Task: estimate the DFT (r2SCAN) result for the (010) face of orthorhombic CaYRhGa (Amm2, #38) (8.1 Å film).
Answer: density of states within about 0.2 eV of the Fermi level 0.559 states/eV per atom

Task: estimate the DFT-PBEsol result for the (101) face of tetragonal Ta4FeZn (P4/mcc, #124) (7.8 Å film).
Answer: surface energy 2.78 J/m2

Task: estimate the EAM (force field) result for tetragonal Au3Cu (I4/mmm, #139).
Answer: volume 15.7 Å³/atom
As measured, Au3Cu (Pm-3m) has a volume of 15.58 Å³/atom (diffraction).

Task: estimate the DFT (r2SCAN) result for a neutral Hf vacancy defect in cubic HfMoCr4 (F-43m, #216) (24-atom cell).
Answer: mean outward shift of the defect site's first shell of neighbours -0.063 Å and largest shift of a host atom 0.089 Å